Benchmark for Fe (Fm-3m)

Lattice constant a: calculated: GGA-PBEsol 3.408 Å; r²SCAN 10.23 Å | experiment: 3.59 Å (γ, fcc); 3.591 Å (γ, fcc, 295 K)
Volume: calculated: PET-OMAD-S (machine-learned potential) 9.858 Å³/atom; PW91 10.31 Å³/atom; PET-MAD-S 1.6 (machine-learned potential) 9.815 Å³/atom; EAM (force field) 12.24 Å³/atom; CHGNet 0.3.0 (machine-learned potential) 10.68 Å³/atom; SevenNet-0 (machine-learned potential) 10.67 Å³/atom; GGA-PBEsol 9.892 Å³/atom; DFT-LDA 9.606 Å³/atom; MACE-MPA-0 (machine-learned potential) 10.29 Å³/atom; rVV10 10.71 Å³/atom; SevenNet-l3i5 (machine-learned potential) 10.66 Å³/atom; GGA-PBE 10.53 Å³/atom; PET-OMat-S (machine-learned potential) 10.33 Å³/atom; WC 9.999 Å³/atom | experiment: 11.58 Å³/atom (diffraction)